Simulation summary

## Y<sub>4</sub>NiRh<sub>3</sub> [Pm]
DFT-r2SCAN results
density: 7.18 g/cm³
energy above competing phases: 32 meV/atom
cohesive energy: 5.40 eV/atom
states at Fermi level: 0.46 per eV per atom

## Ag<sub>2</sub>ZnSnSe<sub>3</sub>S [Cm]
HSE06+D3 results
volume: 24 Å³ per atom

## MgSc<sub>2</sub>Te<sub>4</sub> [Fd-3m]
r²SCAN+rVV10 results
volume: 31 Å³ per atom

## NaZnGe [P2<sub>1</sub>/c], (100)-oriented surface
DFT-r2SCAN results
surface energy: 0.4 J/m²

## Ru<sub>4</sub>ZnP<sub>2</sub> [Pnma]
DFT-r2SCAN results
shear modulus: 95 GPa
Young's modulus: 253 GPa

## Nb7Zn6 [R-3m]
DFT-r2SCAN results
formation energy: -0.1 eV per atom

## beta-indium monoselenide
DFT-HSE06 results
calculated least direct gap: 1.27 eV
calculated band gap with spin-orbit coupling: 1.24 eV
observed: band gap 1.27 eV (300 K, optical absorption), band gap 1.34 eV (12 K, photoluminescence)

## CuPtSbS<sub>2</sub> [P3m1]
HSE06+D3 results
calculated least direct gap: 1.29 eV
calculated band gap with spin-orbit coupling: 0.39 eV
density: 7.63 g/cm³
energy above competing phases: 101 meV/atom

## potassium calcium carbonate fluoride (KCa(CO<sub>3</sub>)F) [P-6m2]
r²SCAN+rVV10 results
shear modulus: 32 GPa
Young's modulus: 83 GPa

## hexagonal yttrium oxide [P-3m1]
DFT-r2SCAN results
density: 5.54 g/cm³
energy above competing phases: 55 meV/atom
cohesive energy: 7.17 eV/atom
observed: Y2O3 (Ia-3): cohesive energy 7.257 eV per atom (heats of formation); Y2O3 (bcc, Ia-3): density 5.03 g/cm³

## α-WB [I41/amd], (112) surface
the study of adsorption in HSE06+D4 (starting from r²SCAN's structures) results
adsorption energy of CO by HSE06+D4: -1.86 eV

## calcium metagermanate (CaGeO<sub>3</sub>) [P2<sub>1</sub>/c]
DFT-HSE06 results
calculated least direct gap: 5.16 eV

## CaPd2P2 [I4/mmm]
DFT-r2SCAN results
density: 6.27 g/cm³
energy above competing phases: -2 meV/atom
cohesive energy: 4.34 eV/atom
states at Fermi level: 0.35 per eV per atom

## Ag<sub>16</sub>Cu<sub>8</sub>P<sub>8</sub>SeS<sub>31</sub> [P1]
r²SCANh results
magnetic moment: 0.0 μB per atom

## LiSc<sub>3</sub>O<sub>4</sub> [I4/mmm], (100)-oriented surface
r²SCAN+rVV10 results
work function: 2.8 eV

## Sb<sub>2</sub>Te<sub>2</sub>S [Pnma], (301)-oriented surface
r²SCAN+rVV10 results
remark: perhaps lowered by a distortion
surface energy: 0.3 J/m²

## Zn3Ta2O8 [C2/c]
evGW0 results
calculated band gap: 6.1 eV
observed: band gap 4.5 eV (powder, UV-Vis diffuse reflectance)

## Ni<sub>8</sub>Si [I4/mmm]
DFT-r2SCAN results
density: 8.77 g/cm³
energy above competing phases: 27 meV/atom
cohesive energy: 4.82 eV/atom
states at Fermi level: 0.82 per eV per atom

## EuZn5 [P6/mmm], (11-21) surface
DFT-r2SCAN results
remark: on (11−21), N next to Eu, H to Eu and Zn
barrier to splitting gaseous NH3 in r2SCAN: 0.51 eV
barrier to splitting adsorbed NH3 in r2SCAN: 1.41 eV
transition-state energy for splitting NH3 in r2SCAN: 0.509 eV

## Hg<sub>3</sub>BeS<sub>4</sub> [I-42m]
an optimally tuned hybrid (PBE-based) results
tuned share of exact exchange at short range: 24.9 %
spread of the Wannier function that it's tuned on: 2.37 Å²

## Ba<sub>2</sub>Zn<sub>3</sub>Si [Fmmm], interstitial H
DFT-r2SCAN results
change of the cell's net moment with one H atom added: 0.49 μB

## Fe5B3 [I4/mcm]
DFT-r2SCAN results
formation energy: -0.2 eV per atom

## Ru<sub>2</sub>Rh [Cmcm]
DFT-r2SCAN results
mean linear thermal expansion at 300 K in the full quasi-harmonic approximation by r2SCAN: 7.0 10⁻⁶/K
share of the positive part of the expansion at 300 K that modes with a negative Grüneisen parameter cancel, by r2SCAN: 0.00 %

## Ba5SrO6 [C2/m]
DFT-PBEsol results
static permittivity that screens a point charge: 77.3